## Sc3Zr4Tc16Zn (P3m1)
linear response in r2SCAN results
electron-phonon coupling parameter λ_el-ph: 1.26

## K5CuO2(O2) (Cccm), (010) surface
r2SCAN+U results
remark: perhaps lowered by a distortion
surface energy per unit area: 0.30 J m-2

## alpha-zinc phosphide, start: r²SCAN
G₀W₀@r2SCAN results
lowest direct r2SCAN+G0W0 bandgap: 1.21 eV
E_g,dir − E_g (G0W0 on r2SCAN): 0.00 eV
observed: band gap = 1.5 eV (tetragonal, direct)

## BiMnGaO5 (Pbam)
r2SCAN+U results
shear modulus: 81 GPa
Young's modulus: 210 GPa

## Ra2TiSi2O8 (P4bm)
HSE06 results
calculated E_gap: 5.73 eV

## beta-manganese sulfide (F-43m)
r2SCAN, at 300 K with vibrations results
mean atomic volume at T = 300 K (r²SCAN, lattice vibrations included): 21.36 Å³ per atom
observed: volume = 21.95 Å³/atom (diffraction)

## In3GeO6 (Cmc21)
r2SCAN results
r2SCAN plasma frequency: 3.09 eV
300 K resistivity of 8-nm-wide square nanowires calculated with the r²SCAN functional: 59.8 micro-ohm cm
r2SCAN electron-phonon resistivity at 77 K in the Ziman approximation: 2.84 micro-ohm cm
Drude relaxation time at 300 K (r2SCAN): 16.3 fs
r2SCAN relative temperature coefficient of the electron-phonon resistivity, d(ln ρ)/dT, at 300 K: 0.440 % per K
ratio of the largest to the smallest principal resistivity calculated with r2SCAN: 1.58

## PbCr2VO6 (Cmc21), temperature: 300
Boltzmann equation in PET-OMat, on a structure that the potential relaxed and DFT didn't results
MLIP-BTE fraction of phonon thermal conductivity arising from intermode tunneling at 300 K: 11.21 %
relative contribution of four-phonon processes to the scattering of heat-carrying modes at 300 K, from the Boltzmann transport equation with a machine-learned potential: 7.9 %
κ-weighted median phonon MFP (MLIP, BTE, 300 K): 7.1 nm
lattice thermal conductivity κ_a at 300 K (Boltzmann transport, ML potential): 5.61 W/m-K
κ_L along b at 300 K (BTE, MLIP): 5.36 W/m-K
κ_L along c at 300 K (MLIP-BTE): 1.18 W/m-K